When GePdTi (Pnma) ((100) biaxial strain, ε = -0.5%) is calculated with MACE-MPA-0 (machine-learned potential), the V/N is 16 Å³/atom. Experiment gives unstrained GePdTi (P-62m) a volume of 15.52 Å³/atom (293 K, diffraction).

We ran HSE06 on Co2FeRh (P4/mmm) and found that its magnetization M is 2.1 μ_B/atom.

We ran r2SCAN on CdPbSn4Te6 (P2/m) (at a pressure of 6 GPa) and found that its cell parameter a is 7.522 angstrom, its cell length b is 4.338 angstrom, its c-axis lattice parameter is 10.59 angstrom, its mass density is 7.497 g/cm^3, its avg. NN distance rNN is 3.041 angstrom and its mean Te-site bond distance (CN = 6) is 3.066 angstrom.

When Ga6Se5S (P3m1) is calculated with rev-vdW-DF2, the shear modulus (VRH average) is 18.72 GPa, the polycrystalline Young's modulus (Hill) is 46.53 GPa, the elastic stiffness constant C11 is 93.33 GPa, the elastic stiffness constant C12 is 23.77 GPa and the elastic stiffness constant C13 is 11.16 GPa.

When C18H12P4 (P-1) (at a pressure of 2 GPa) is calculated with HSE06+D3, the maximum first-shell bond length around carbon is 1.438 angstrom and the ΔV/V is -15.65 %.

We ran WC on MnSnCl6 (P312) (remark: not the ground state) and found that its max. atomic spin moment ms is 4.236 Bohr magnetons.

When F4Rb2V (I4/mmm) (parallel spins) is calculated with HSE06, the max. atomic spin moment ms is 2.705 Bohr magnetons.

When MoSe4Ti (Cmmm) is calculated with r2SCAN+rVV10 (remark: doubtful: it includes the strain energy of another functional's geometry), the ΔEf is -0.7 eV atom⁻¹.

We ran HSE06 on ordered MgGe0.5Sn1.5O3 (Cm) and found that its mean Ge-site bond distance (CN = 4) is 2.065 angstrom.

When AlAsLaP (Cm) is calculated with r2SCAN, the optical absorption threshold at 10 per micron is 1.788 eV, the reflectivity R(λ = 589 nm) is 37.46 %, the n at 589 nm is 3.965, the 589 nm extinction coefficient is 0.842, the n at 193 nm is 1.447 and the 193 nm extinction coefficient is 2.156.

We ran MS1 on Ga4Ti3 (Immm) and found that its D(E) averaged from about 0.2 eV below to about 0.2 eV above EF is 0.498 states/eV per atom.

We ran SevenNet-0 (machine-learned potential) on Mo2Co (I4/mcm) and found that its ΔEf is 0.0 eV atom⁻¹.